{"compound": "Sr2Pd5Cd5", "space_group": "P-6m2, #187", "system": "+1.2% (0001) biaxial strain", "method": "GGA-PBEsol", "volume [A^3/atom]": 21.1}
{"compound": "SnPbSTe", "space_group": "R3m, #160", "method": "GGA-PBEsol", "hole eff. mass (directional harmonic avg.) [m0]": 0.302}
{"compound": "Sc2Ti2O7", "space_group": "Fd-3m, #227", "system": "constrained to the Yb2Ti2O7 lattice", "method": "PBE0", "theoretical Eg^dir [eV]": 4.718}
{"compound": "Ge3SiO8", "space_group": "C2/m, #12", "system": "ε_[100] = -0.8%, uniaxial", "method": "GGA-PBEsol", "volume [A^3/atom]": 9.0}
{"compound": "TiSnS4", "space_group": "P-3m1, #164", "method": "PBE+D3(BJ)", "crystal density [g/cm³]": 3.995, "⟨dNN⟩ [angstrom]": 2.497, "a-axis lattice constant [angstrom]": 3.531, "length of lattice vector c [angstrom]": 11.35, "mean bond length between the Ti site and its 6 nearest neighbours [angstrom]": 2.449}
{"compound": "alpha-germanium telluride", "method": "GGA-PBEsol", "GH [GPa]": 34.44, "Young's modulus (Voigt–Reuss–Hill average) [GPa]": 82.35, "second-order elastic constant C11 [GPa]": 108.5, "second-order elastic constant C12 [GPa]": 18.53, "second-order elastic constant C13 [GPa]": 26.47, "measured": "shear modulus 20 GPa (resonant ultrasound spectroscopy at room temperature), Young's modulus 58.5 GPa (rhombohedral, ceramic, 300 K, derived from ultrasonic sound velocities)"}
{"compound": "Ge2SSe", "system": "free-standing 2D crystal, under an in-plane biaxial strain of +1.2%", "method": "LDA", "E_strained − E_unstrained [meV/atom]": 2.459, "average in-plane stress σ2D (+ tensile, − compressive) [N/m]": 0.821}
{"compound": "WMo2VS8", "space_group": "Imm2", "method": "r²SCAN+D3(BJ)", "volume [A^3/atom]": 17.7}
{"compound": "In4Sb3N", "space_group": "P-43m, #215", "method": "GGA-PBEsol", "average DOS within approximately ±0.2 eV of the Fermi level [states/eV per atom]": 0.435}
{"compound": "MgTiO3 (magnesium titanate)", "space_group": "R3m, #160", "method": "GGA-PBEsol", "remark": "without LO-TO splitting", "highest Γ-point phonon frequency [cm⁻¹]": 719, "measured": "MgTiO3 (R-3): highest zone-centre phonon 714 cm⁻¹ (powder, 293 K, Raman spectroscopy)"}
{"compound": "Ba3ZrTi2Se9", "space_group": "P4mm, #99", "method": "r²SCAN", "average DOS within approximately ±0.4 eV of the Fermi level [states/eV per atom]": 0.185}
{"compound": "Cs2MnNiI6", "space_group": "P-3m1, #164", "method": "GGA-PBEsol", "remark": "doubtful: it includes the strain energy of another functional's geometry", "E_f [eV per atom]": -1.07}
{"compound": "ScNbO4", "space_group": "Pmc21", "method": "GGA-PBE", "remark": "doubtful", "hole eff. mass (directional harmonic avg.) [m0]": 3.810}
{"compound": "HfZr2O6", "space_group": "C2, #5", "system": "ε_[100] = -1.2%, uniaxial", "method": "PBE0@PBE", "theoretical energy band gap [eV]": 6.87}
{"compound": "SnSi4C5", "space_group": "P3m1, #156", "system": "under biaxial strain of +1.5% in the (0001) plane, other dimensions fixed", "method": "GGA-PBEsol", "hole eff. mass (directional harmonic avg.) [m0]": 0.599, "E_strained − E_unstrained [meV/atom]": 7.817, "average in-plane stress (σxx + σyy)/2 (tensile > 0) [GPa]": 7.303}
{"compound": "Sc4In3N7", "space_group": "C2/m, #12", "method": "r²SCAN", "volume [A^3/atom]": 11.9}
{"compound": "HfTi3O8", "space_group": "Cm, #8", "system": "+3.6% (001) biaxial strain", "method": "GGA-PBE", "CBM effective mass [m0]": 0.85}
{"compound": "CoAuSe4", "space_group": "P21/c, #14", "system": "+1% (001) biaxial strain", "method": "PET-MAD-S 1.6 (machine-learned potential)", "volume [A^3/atom]": 19.8}
{"compound": "Ga6PN5", "space_group": "P31m, #157", "system": "under biaxial strain of +1.5% in the (0001) plane, other dimensions fixed", "method": "GGA-PBEsol", "⟨dNN⟩ [angstrom]": 2.000, "shortest P nearest-neighbour distance [angstrom]": 2.292, "distance from phosphorus to the furthest atom in its first coordination sphere [angstrom]": 2.309}
{"compound": "WSeTe", "system": "free-standing 2D crystal", "method": "GGA-PBE", "a-axis lattice constant [angstrom]": 3.440, "⟨dNN⟩ [angstrom]": 2.622, "thickness between the outermost atoms [angstrom]": 3.506, "shortest W nearest-neighbour distance [angstrom]": 2.565, "distance from tungsten to the furthest atom in its first coordination sphere [angstrom]": 2.737}
{"compound": "YScInN3", "space_group": "P3m1, #156", "method": "GGA-PBE", "remark": "without LO-TO splitting", "highest Γ-point phonon frequency [cm⁻¹]": 573}
{"compound": "Cd2SnS2Se", "space_group": "P3m1", "method": "GGA-PBE", "remark": "without LO-TO splitting", "highest Γ-point phonon frequency [cm⁻¹]": 241}
{"compound": "HfNbTi2O8", "space_group": "Cmm2", "system": "+1% uniaxial strain along [100]", "method": "MACE-MPA-0 (machine-learned potential)", "E_strained − E_unstrained [meV/atom]": 1.050, "stress along the uniaxial loading direction (positive for tension) [GPa]": 2.872}
{"compound": "PbBi5", "space_group": "P-62m, #189", "system": "under 4.5 GPa", "method": "GGA-PBE", "remark": "doubtful", "average DOS within approximately ±0.2 eV of the Fermi level [states/eV per atom]": 0.527}